DFT results

Q: What does DFT-PBEsol give for ZnIr2Ge (Fm-3m)?
A: The bulk modulus is 245 GPa.

Task: estimate the B3LYP result for SnPtS4 (P3m1) (under biaxial strain of -1% in the (0001) plane).
Answer: calculated smallest direct gap 2.683 eV

Measurements on MgTa2O6 (P42/mnm) find a band gap of 4.28 eV (absorption edge in optical transmission).
Q: What does DD-RSH-CAM give for trirutile-type magnesium tantalate?
A: The calculated smallest direct gap is 5.487 eV.

Task: estimate the DFT-HSE06 result for CsLiZrF6 (P312).
Answer: calculated band gap 9.19 eV

Experimentally, CaTaNO2 (perovskite, Pnma) has a band gap of 2.4 eV.
Task: estimate the DFT-HSE06 result for CaTaNO2 (P4mm).
Answer: calculated smallest direct gap 3.641 eV

Task: estimate the HLE17 result for VFeIrNi (Pmmm) (under biaxial strain of -0.5% in the (001) plane) (remark: doubtful).
Answer: net magnetic moment 0.31 μB per atom

Task: estimate the OFR2 result for NpAsS (P4/nmm).
Answer: volume 20.2 Å³ per atom

Q: What does DFT-r2SCAN give for BaTiAs2 (Cmcm)?
A: The volume is 26.5 Å³ per atom.